We ran PBEsol on tetragonal Cd4 O8 Si1 Sn1 in I$\bar{4}$ and found that its elastic constant C$_{13}$ is 53.12 GPa, its elastic constant C$_{33}$ is 87.79 GPa, its elastic constant C$_{44}$ is 21.06 GPa and its Hill-averaged Poisson ratio is 0.423.
We ran r2SCAN on rhombohedral C1 N1 Nb1 V1 in R$\bar{3}$m and found that its heat of formation is -0.88 eV atom⁻¹.
We ran MACE-MPA-0 (machine-learned potential) on HfSiS4 in I41/amd and found that its average volume per atom is 21.2 Å3/atom.
When cubic spinel zinc gallate (uniaxially strained by +3% along [110], zero transverse strain) is calculated with PBEsol, the strain energy E$_s$ is 8.734 meV atom⁻¹ and the tension-positive uniaxial stress is 8.784 GPa.
When cubic cesium astatide in Pm$\bar{3}$m is calculated with PBEsol, the average volume per atom is 49.0 Å3/atom.
When monoclinic As1 P1 S3 in Pc is calculated with PET-OMAD-S+D3(BJ) (machine-learned potential) (remark: doubtful: it relaxed to a cell whose proportions differ from the given one's by over 8%), the G$_H$ is 22.57 GPa, the E$_{Hill}$ is 53.51 GPa, the highest Gamma-point phonon wavenumber of the calculated cell is 460.1 1/cm, the energy relative to the composition-weighted average of As$_2$S$_3$ and P$_2$S$_3$ in their P21/c forms is -0.038 meV atom⁻¹ and the Hill-averaged Poisson ratio is 0.186.
When tetragonal Ca1 Ru1 Zn2 in P4/mmm is calculated with optB88-vdW, the heat of formation is -0.13 eV atom⁻¹.
When tetragonal Sn1 Ta2 in I4/mmm is calculated with MACE-MPA-0 (machine-learned potential) (remark: without LO-TO splitting), the maximum zone-center phonon frequency (no LO-TO splitting) is 165 1/cm.
We ran r²SCAN+D3(BJ) on monoclinic Mg3 O5 Zn2 in C2/m (+1.5% biaxial strain parallel to (010)) and found that its strain energy E$_s$ is 4.940 meV atom⁻¹ and its average in-plane stress (tensile positive) is 5.546 GPa.
Experiment gives TeO3 (R-3c) at ambient pressure an optical gap of 3.1 eV (at an unstated temperature, by diffuse reflectance). When beta-tellurium trioxide (under 2 GPa pressure) is calculated with r2SCAN, the theoretical band gap is 2.04 eV.
When Pd2P4S5O7 in P1 is calculated with MACE-MPA-0 (machine-learned potential), the G$_H$ is 19.12 GPa, the E$_{Hill}$ is 48.21 GPa, the highest Gamma-point phonon wavenumber of the calculated cell is 1031 1/cm, the Hill-averaged Poisson ratio is 0.261, the longitudinal sound velocity v$_l$ (polycrystalline) is 4.309 km s⁻¹ and the transverse acoustic velocity v$_T$ in polycrystalline form is 2.450 km s⁻¹.
When tetragonal Br2 Cd1 Cl2 Rb2 in I4/mmm is calculated with PBE0, the theoretical band gap is 4.78 eV.
We ran r²SCAN+SOC on orthorhombic Cs2 P2 Sn1 in Ibam and found that its direction-averaged hole mass m$_h$ (harmonic mean) is 1.115 m_e.
When AlScN2 in C2/m (-1.5% biaxial strain in the (100) plane) is calculated with r2SCAN, the strain energy E$_s$ is 8.210 meV atom⁻¹ and the average in-plane stress (tensile positive) is -9.059 GPa.
We ran HSE06+D3(BJ) on triclinic Br1 Cu2 I5 Te1 in P1 and found that its G$_H$ is 10.47 GPa, its E$_{Hill}$ is 26.77 GPa, its highest Gamma-point phonon wavenumber of the calculated cell is 193.7 1/cm, its energy relative to the composition-weighted average of Cu$_2$TeBr$_6$ and Cu$_2$TeI$_6$ in their R$\bar{3}$ forms is 3.334 meV atom⁻¹ and its Hill-averaged Poisson ratio is 0.278.
In the lab, unstrained ZnSe (zincblende, F-43m) shows a highest zone-centre phonon of 207 cm⁻¹ (Raman scattering). We ran CHGNet 0.3.0+D3(BJ) (machine-learned potential) on ZnSe in P3m1 (on the lattice of ZnS) (remark: without LO-TO splitting) and found that its maximum zone-center phonon frequency (no LO-TO splitting) is 273 1/cm.
When In2SSeTe in Cm is calculated with r2SCAN, the average nearest-neighbor distance at the 4-coordinate In site is 2.646 angstrom.
When monoclinic Ge1 Si5 Ta1 Ti2 in C2 is calculated with PET-MAD-S 1.6 (machine-learned potential), the lowest zone-center optical phonon frequency (negative if imaginary) is 135.7 1/cm.
We ran optB88-vdW on cubic Ba2 Hf1 O6 Pd1 in Fm$\bar{3}$m and found that its theoretical min. direct gap is 1.003 eV.
We ran PBEsol on trigonal Al3 P2 Sb1 in P3m1 (uniaxially strained by -2.4% along [11$\bar{2}$0], zero transverse strain) and found that its theoretical band gap is 0.00 eV.
When Sr4NiPtCu2P4 in Imm2 is calculated with HSE06, the theoretical band gap is 0.00 eV.
In the lab, GaAl2N3 (alloy, P63mc) shows a band gap of 4.87 eV (film, optical transmittance and reflectance). When GaAl2N3 in P-3m1 (+3.6% shear strain between [0001] and [1-100]) is calculated with DD-r²SCANH, the theoretical min. direct gap is 5.877 eV.
When MnB (Pnma) is measured, the saturation moment per atom is 0.96 μB. We ran LDA (VWN) on FeB-type manganese monoboride in Pnma and found that its magnetic moment per atom is 0.86 Bohr magnetons per atom.
When monoclinic Ag2 Au2 O4 Pb1 Sn1 in C2 is calculated with MACE-MPA-0 (machine-learned potential), the incompressibility is 36 GPa.